Simulation summary

formula & space group & method & remark & volume [Å³ per atom] & experimental value \\
\hline
cesium triborate & P2$_1$2$_1$2$_1$ & PBE & - & 14.5 & volume = 13.35 Å³/atom (diffraction) \\
gadolinium iron borate & R32 & r²SCAN+U, at 300 K with vibrations & - & 10.2 & volume = 9.87 Å³/atom (297 K, diffraction) \\
natrotantite (Na$_2$Ta$_4$O$_{11}$) & - & HSE06 & - & 12.0 & volume = 11.99 Å³/atom (diffraction) \\
Bi2CdS4 & C2/m & PBE & - & 25.7 & - \\
orthorhombic samarium aluminate & - & r2SCAN & - & 10.4 & volume = 10.46 Å³/atom (diffraction) \\
rhodochrosite (manganese carbonate) & - & BLYP & - & 10.9 & volume = 10.29 Å³/atom (295 K, diffraction) \\
CoGa$_3$ intermetallic & P4$_2$/mnm & PET-OMATPES (a learned potential that was trained on r²SCAN), at its own relaxed structure and not DFT's & - & 15.3 & volume = 15.33 Å³/atom (diffraction) \\
cubic RbBH4 & F-43m & optB86b-vdW & - & 13.6 & - \\
B2 rhodium aluminide & Pm$\bar{3}$m & LDA & - & 12.8 & - \\
Ba3V2O8 & R-3m & RPBE & - & 17.1 & volume = 15.70 Å³/atom (diffraction) \\
rock-salt cobalt(II) oxide & - & BLYP & - & 9.7 & volume = 9.65 Å³/atom (diffraction) \\
pyrochlore Y2Ti2O7 & Fd-3m & vdW-DF-cx & - & 11.6 & volume = 11.70 Å³/atom (293 K, diffraction) \\
MgCu2-type YFe$_2$ & - & r2SCAN & - & 16.6 & - \\
ottemannite Sn2S3 & Pnma & PET-MAD (a learned potential that was trained on r²SCAN), at its own relaxed structure and not DFT's & - & 24.6 & volume = 23.28 Å³/atom (diffraction) \\
Nb$_3$Se$_5$Cl$_7$ & P2$_1$/m & RPBE & it relaxed far from the starting structure & 38.8 & volume = 24.81 Å³/atom (diffraction) \\
Fe$_2$MnGa intermetallic & Fm$\bar{3}$m & PET-OMATPES (a learned potential that was trained on r²SCAN), at its own relaxed structure and not DFT's & in space group I4/mmm & 12.9 & - \\
cubic perovskite potassium niobate & - & B3LYP & - & 12.9 & KNbO3 (P4mm): volume = 12.98 Å³/atom (diffraction) \\
AgIO3 & Pca21 & LDA & - & 14.0 & volume = 15.94 Å³/atom (diffraction) \\
ZrGeTe$_4$ & Cmc2$_1$ & MS2 & - & 29.7 & volume = 29.04 Å³/atom (150 K, diffraction) \\
NaCl-type lutetium nitride & - & HSEsol & - & 13.1 & volume = 13.53 Å³/atom (diffraction) \\
vysotskite (palladium sulfide) & P4$_2$/m & PET-OMATPES (a learned potential that was trained on r²SCAN), at its own relaxed structure and not DFT's & - & 17.4 & volume = 17.07 Å³/atom (diffraction) \\
TiFe & Pm-3m & PET-OMat (a learned potential that was trained on PBE), at its own relaxed structure and not DFT's & - & 12.9 & volume = 13.18 Å³/atom (diffraction) \\
KBOC & R3m & BLYP & - & 13.9 & volume = 12.91 Å³/atom (293 K, diffraction) \\
rhombohedral cesium germanium bromide & R3m & LDA & - & 31.2 & - \\
Zn$_2$MoO$_4$(TeO$_3$) & P2$_1$ & AM05 & - & 14.5 & volume = 14.14 Å³/atom (293 K, diffraction) \\
CsLu7Se11 & Cmce & vdW-DF3-opt2 & - & 27.9 & volume = 28.19 Å³/atom (293 K, diffraction) \\
Li2MoO3(TeO3) & P21/c & r2SCAN & - & 12.2 & volume = 12.17 Å³/atom (293 K, diffraction) \\
Ce3Pd3Bi4 & I-43d & PBE+D3 & - & 24.4 & - \\
olivine-type Mg$_2$GeSe$_4$ & - & OFR2 & - & 23.3 & - \\
Tl2O & R-3m & SCAN & - & 23.4 & volume = 22.51 Å³/atom (diffraction) \\
neodymium telluride Nd$_3$Te$_4$ & I$\bar{4}$3d & revPBE & - & 31.8 & volume = 29.95 Å³/atom (diffraction) \\
calcium metavanadate & C2/m & r²SCAN+D4 & - & 14.4 & - \\